Simulation summary

Ti$_{3}$W (space group Cmcm), (001)-oriented surface, 8.8 Å thick layer
functional: HSE12s
computed band gap: 0.00 eV

CaSi$_{2}$SrZn$_{2}$ (space group P-3m1), (11-20)-oriented surface, 4.2 Å thick layer
functional: HISS
computed band gap: 0.39 eV

CIn$_{2}$La$_{6}$N (space group Fm-3m)
functional: PBEsol
computed band gap: 0.00 eV

CdCl$_{2}$OPb (space group P2$_{1}$/c), (001)-oriented surface, 8.9 Å thick layer
functional: HSE06
computed band gap: 3.66 eV

BeCdHgS$_{3}$ (space group P3m1), (11-20)-oriented surface, 5.8 Å thick layer
functional: HSE06
computed band gap: 2.73 eV

CdZn4S5 (space group Imm2)
functional: LDA
computed band gap: 1.51 eV
observed: CdZn4S5 (alloy, F-43m): band gap 3.25 eV (film, 190 nm, optical absorption)

Ag$_{3}$Br$_{2}$Cl$_{2}$ (space group P-1)
functional: LDA
computed band gap: 0.00 eV

Al$_{3}$As$_{4}$Ga$_{2}$Sb (space group Imm2), (010)-oriented surface, 8.2 Å thick layer
functional: PBEsol
computed band gap: 0.67 eV

Ca2ZnNAs (space group P21/m), (100) surface, 19.0 Å film
functional: HSE06
computed band gap: 1.21 eV

Co$_{2}$Nb (space group P6$_{3}$/mmc), (10-10)-oriented surface, 4.1 Å thick layer
functional: r2SCAN
computed band gap: 0.00 eV
observed: bulk Co2Nb (MgCu2 type, Fd-3m): band gap 0 eV (a metal, no gap)

SmCd2, (10-10) film, about 9 Å thick, with Li for the outermost Cd
functional: r2SCAN
computed band gap: 0.00 eV

Al$_{2}$O$_{7}$V$_{2}$ (space group C2/c), (001)-oriented surface, 4.8 Å thick layer
functional: r2SCAN+D3(BJ)-ATM
computed band gap: 0.68 eV

AuCu$_{2}$Sn$_{3}$ (space group P-3m1), (10-10)-oriented surface, 7.3 Å thick layer
functional: PBEsol
computed band gap: 0.00 eV

In2CrTeO8 (space group Cmmm)
functional: HSE06
computed band gap: 2.04 eV

PdSb$_{2}$Ti$_{5}$ (space group I4/mcm)
functional: HSE06
computed band gap: 0.00 eV

AlLuMgO$_{4}$ (space group R3m), (11-20)-oriented surface, 6.7 Å thick layer
functional: HSE06
computed band gap: 4.87 eV